Simulation summary

Within PBEsol, Al4As5In2P (P3m1, No. 156) (constrained to the Ga2Al4As5P lattice) is found to have a G_VRH of 32.25 GPa, an isotropic Young's modulus in the Voigt–Reuss–Hill (VRH) scheme of 86.63 GPa, a second-order elastic constant C11 of 138.6 GPa, a second-order elastic constant C12 of 74.61 GPa and a second-order elastic constant C13 of 59.10 GPa.

Within MACE-MPA-0 (machine-learned potential), Sc4RuPd2Zn (R-3m) is found to have a G_VRH of 39.41 GPa, an isotropic Young's modulus in the Voigt–Reuss–Hill (VRH) scheme of 104.0 GPa, a second-order elastic constant C11 of 148.8 GPa, a second-order elastic constant C12 of 76.53 GPa, a second-order elastic constant C13 of 62.30 GPa and a second-order elastic constant C33 of 162.8 GPa.

In experiments on HgTe (F-43m), the shear modulus is 14.7 GPa and the Young's modulus is 39.4 GPa (290 K, Hill average from single-crystal stiffnesses). Within PBEsol, wurtzite HgTe (P63mc) is found to have a G_VRH of 13.66 GPa, an isotropic Young's modulus in the Voigt–Reuss–Hill (VRH) scheme of 36.98 GPa, a second-order elastic constant C11 of 61.51 GPa, a second-order elastic constant C12 of 35.91 GPa, a second-order elastic constant C13 of 27.72 GPa and a second-order elastic constant C33 of 73.27 GPa.

Li2MgSnTe4 (I-4) was studied in PET-OMat-S (machine-learned potential), where its G_VRH equals 9.11 GPa, its isotropic Young's modulus in the Voigt–Reuss–Hill (VRH) scheme equals 24.06 GPa, its second-order elastic constant C11 equals 28.46 GPa, its second-order elastic constant C12 equals 17.40 GPa, its second-order elastic constant C13 equals 19.28 GPa and its second-order elastic constant C33 equals 33.85 GPa.

Within PBEsol, N2PU2 (P-3m1, No. 164) (remark: doubtful: the cells may be in different spin or electronic states, so their differences needn't come from the stated change) is found to have a G_VRH of 95.70 GPa, an isotropic Young's modulus in the Voigt–Reuss–Hill (VRH) scheme of 238.9 GPa, a second-order elastic constant C11 of 278.2 GPa, a second-order elastic constant C12 of 116.7 GPa, a second-order elastic constant C13 of 87.24 GPa and a second-order elastic constant C33 of 284.3 GPa.

Within Stillinger-Weber (force field), HgSTeZn (R3m, No. 160) is found to have a G_VRH of 23.78 GPa, an isotropic Young's modulus in the Voigt–Reuss–Hill (VRH) scheme of 63.54 GPa, a second-order elastic constant C11 of 99.62 GPa, a second-order elastic constant C12 of 49.76 GPa, a second-order elastic constant C13 of 45.21 GPa and a second-order elastic constant C33 of 102.0 GPa.

Within PBEsol, BiNa2Rb (Fm-3m, No. 225) is found to have a G_VRH of 11.05 GPa, an isotropic Young's modulus in the Voigt–Reuss–Hill (VRH) scheme of 27.34 GPa, a second-order elastic constant C11 of 30.42 GPa, a second-order elastic constant C12 of 10.76 GPa, a second-order elastic constant C44 of 11.95 GPa and a polycrystalline Poisson's ratio ν (Hill average) of 0.237.

Ag2Co3Ta2 (R3m, No. 160) was studied in MACE-MPA-0 (machine-learned potential), where its G_VRH equals 22.06 GPa, its isotropic Young's modulus in the Voigt–Reuss–Hill (VRH) scheme equals 62.47 GPa, its second-order elastic constant C11 equals 173.4 GPa, its second-order elastic constant C12 equals 107.1 GPa, its second-order elastic constant C13 equals 92.29 GPa and its second-order elastic constant C33 equals 186.0 GPa.

Au2GeHgS3Se (Cm, No. 8) was studied in PET-OMAD-S (machine-learned potential), where its G_VRH equals 13.23 GPa, its isotropic Young's modulus in the Voigt–Reuss–Hill (VRH) scheme equals 35.58 GPa, its polycrystalline Poisson's ratio ν (Hill average) equals 0.345, its aggregate compressional wave velocity V_P equals 2.696 km s⁻¹, its transverse acoustic velocity v_T in polycrystalline form equals 1.311 km s⁻¹ and its Debye temperature from elastic constants equals 154.8 K.

AsCoLa (I4_1md, No. 109) was studied in SevenNet-l3i5 (machine-learned potential), where its G_VRH equals 16.26 GPa, its isotropic Young's modulus in the Voigt–Reuss–Hill (VRH) scheme equals 46.02 GPa, its second-order elastic constant C11 equals 109.7 GPa, its second-order elastic constant C12 equals 67.55 GPa, its second-order elastic constant C13 equals 88.17 GPa and its second-order elastic constant C33 equals 125.2 GPa.

Ag2CuRu2 (I4/mmm, No. 139) was studied in SevenNet-0 (machine-learned potential), where its G_VRH equals 9.00 GPa, its isotropic Young's modulus in the Voigt–Reuss–Hill (VRH) scheme equals 26.38 GPa, its second-order elastic constant C11 equals 186.2 GPa, its second-order elastic constant C12 equals 98.67 GPa, its second-order elastic constant C13 equals 105.6 GPa and its second-order elastic constant C33 equals 177.6 GPa.

Within PET-MAD-S 1.6 (machine-learned potential), Al4Cu4SSe7 (Imm2, No. 44) is found to have a G_VRH of 29.20 GPa, an isotropic Young's modulus in the Voigt–Reuss–Hill (VRH) scheme of 76.82 GPa, a polycrystalline Poisson's ratio ν (Hill average) of 0.315, an aggregate compressional wave velocity V_P of 4.825 km s⁻¹, a transverse acoustic velocity v_T in polycrystalline form of 2.506 km s⁻¹ and a Debye temperature from elastic constants of 302.0 K.

MnScSi (P4/nmm, No. 129) was studied in PBEsol, where its G_VRH equals 61.00 GPa, its isotropic Young's modulus in the Voigt–Reuss–Hill (VRH) scheme equals 156.6 GPa, its second-order elastic constant C11 equals 160.4 GPa, its second-order elastic constant C12 equals 116.4 GPa, its second-order elastic constant C13 equals 79.55 GPa and its second-order elastic constant C33 equals 211.9 GPa.

CHfNbSb (P-3m1, No. 164) was studied in PET-OMAD-S (machine-learned potential), where its G_VRH equals 81.15 GPa, its isotropic Young's modulus in the Voigt–Reuss–Hill (VRH) scheme equals 208.3 GPa, its second-order elastic constant C11 equals 243.8 GPa, its second-order elastic constant C12 equals 105.1 GPa, its second-order elastic constant C13 equals 123.0 GPa and its second-order elastic constant C33 equals 256.2 GPa.

Within PET-OMat-S (machine-learned potential), NbPt6Zn (Cmmm, No. 65) is found to have a G_VRH of 85.51 GPa, an isotropic Young's modulus in the Voigt–Reuss–Hill (VRH) scheme of 226.7 GPa, an ω_max(Γ) of the simulation cell of 205.6 cm⁻¹, an energy relative to the P4/mmm ordering of 33.35 meV atom⁻¹, a polycrystalline Poisson's ratio ν (Hill average) of 0.326 and an aggregate compressional wave velocity V_P of 4.325 km s⁻¹.

CrO8RbTe2 (P-3, No. 147) was studied in CHGNet 0.3.0 (machine-learned potential), where its G_VRH equals 10.80 GPa, its isotropic Young's modulus in the Voigt–Reuss–Hill (VRH) scheme equals 27.65 GPa, its second-order elastic constant C11 equals 43.03 GPa, its second-order elastic constant C12 equals 14.94 GPa, its second-order elastic constant C13 equals 14.01 GPa and its second-order elastic constant C33 equals 24.36 GPa.